1. LuPO4 in #125: DFT-HSE06 volume 10.5 Å³ per atom; vs expt.: LuPO4 (I41/amd): volume 11.45 Å³/atom (diffraction)
2. BaLa in #164: DFT-HSE06 volume 50.1 Å³ per atom
3. ZrS2Br2 in #12, +2% biaxial strain in the (001) plane: rVV10 volume 27.4 Å³ per atom
4. Hf2TiPt9 in #164: HISS volume 15.5 Å³ per atom
5. Lu3InS6 in #146: SCAN+rVV10 volume 22.9 Å³ per atom
6. LaAuSe2 in Pnnm, -4.5% biaxial strain in the (010) plane: optB88-vdW volume 27.6 Å³ per atom
7. rutile PbO2: SG4 volume 14.2 Å³ per atom; vs expt.: volume 13.88 Å³/atom (diffraction)
8. Ga4As3Bi in #38: PBE0 volume 25.0 Å³ per atom
9. Sn2In2Te5 in #8: PET-OMat-S (machine-learned potential) volume 33.4 Å³ per atom
10. CaPb2SnTe4 in #123, -2.4% biaxial strain in the (001) plane: DFT-r2SCAN volume 32.4 Å³ per atom
11. Nb2Pb in I4/mmm: vdW-DF3-opt1 volume 19.5 Å³ per atom
12. In4NP3 in #8: GFN1-xTB (tight binding) volume 24.2 Å³ per atom
13. ZrAlSe in P4/nmm: DFT-HSE06 volume 19.6 Å³ per atom
14. SnSi4C in #44: HISS volume 18.2 Å³ per atom
15. InGa3S4Te2 in #1: DFT-r2SCAN volume 27.2 Å³ per atom
16. CdSO4 in Cmcm: PET-MAD-S 1.6 (machine-learned potential) volume 12.2 Å³ per atom; vs expt.: CdSO4 (Pmn21): volume 12.12 Å³/atom (diffraction)
17. Ti2In in #63: HSEsol volume 17.7 Å³ per atom
18. ScWB2 in #38: DFT-r2SCAN volume 11.3 Å³ per atom
19. NbAu2Ga in #65: DFT-r2SCAN volume 17.1 Å³ per atom
20. Ga2PAs in #26: GFN1-xTB (tight binding) volume 23.2 Å³ per atom
21. Sc3ZnAl2 in P4/mmm, -3% biaxial strain in the (110) plane: DFT-r2SCAN volume 18.1 Å³ per atom
22. TaMn4Ru in #216, -2% biaxial strain in the (111) plane: MACE-MPA-0 (machine-learned potential) volume 12.2 Å³ per atom
23. Al4P2AsSb in #38, -1.5% biaxial strain in the (001) plane: GFN1-xTB (tight binding) volume 21.9 Å³ per atom
24. SrPtMg2Si in #107: DFT-r2SCAN volume 22.1 Å³ per atom
25. cubic BAs, at 12 GPa: AFQMC volume 12.7 Å³ per atom; vs expt.: BAs (F-43m) at ambient pressure: volume 13.63 Å³/atom (diffraction)
26. Rh2AgZn3 in #65: DFT-r2SCAN volume 13.9 Å³ per atom
27. Au4PdIn in C2/m: r²SCAN+SOC volume 17.4 Å³ per atom
28. Z phase (TaCrN), -1.5% biaxial strain in the (001) plane: DFT-r2SCAN volume 10.8 Å³ per atom
29. TaMoCo6 in #123: DFT-PBEsol volume 11.3 Å³ per atom
30. Sr4Te3 in #166, at 1.5 GPa: DFT-r2SCAN volume 39.4 Å³ per atom
31. Hf4TiS6Se4 in #156, +1% uniaxial strain along [1-100]: r²SCAN+D3(BJ) volume 23.0 Å³ per atom
32. antifluorite Mg2C, -1.5% biaxial strain in the (001) plane: DFT-HSE06 volume 12.8 Å³ per atom